Simulation summary

Task: estimate the PET-MAD-S 1.6 (machine-learned potential) result for CsCl-type SiRu (space group Pm-3m).
Answer: arithmetic mean of the Voigt and Reuss shear moduli 128.9 GPa, Young's modulus (Voigt–Reuss–Hill average) 325.4 GPa, elastic stiffness constant C11 436.4 GPa, elastic stiffness constant C12 124.2 GPa, elastic stiffness constant C44 113.4 GPa and Voigt-Reuss-Hill Poisson ratio ν_VRH 0.262

Q: What does AM05 give for Ba8NBi4F (space group C2/m)?
A: The volume per atom is 37.8 Å³/atom.

Q: What does GLLB-SC give for silica (SiO2) (space group C222_1) (biaxial ε∥ = -1.5%, (100) plane)?
A: The CBM effective mass is 0.58 m_0.
As measured, SiO2 (amorphous) has an electron mass of 0.5 m_e (film, tunnelling effective mass, thermally grown thin oxide, Fowler-Nordheim tunnelling).

Task: estimate the HSE06 result for 2H-tungsten ditelluride (space group P6_3/mmc).
Answer: calculated band-gap energy 1.20 eV
Experiment gives WTe2 (1T' monolayer, Pmn21) a band gap of 0.06 eV (monolayer, film, ARPES).

Q: What does PBEsol+D3(BJ) give for alpha-lithium nitride (under uniaxial strain of +0.5% in the [0001] direction)?
A: The calculated smallest direct gap is 1.259 eV.

Q: What does r²SCAN give for MoAl3 (space group I4/mmm)?
A: The electronic density of states near the Fermi level (within about 0.2 eV) is 0.664 states/eV per atom and the mean Fermi velocity ⟨vF⟩ is 3.611 10⁵ m/s.

Task: estimate the PET-MAD-S 1.6 (machine-learned potential) result for Mg2Cd2HgSe5 (space group R3m).
Answer: volume per atom 28.0 Å³/atom

Q: What does PET-OMAD-S (machine-learned potential) give for GaAlAs2 (space group P-4m2) (-4.5% biaxial strain in the (001) plane, other dimensions held)?
A: The energy relative to the unstrained structure is 47.31 meV per atom and the avg. in-plane stress (+ = tension) is -8.177 GPa.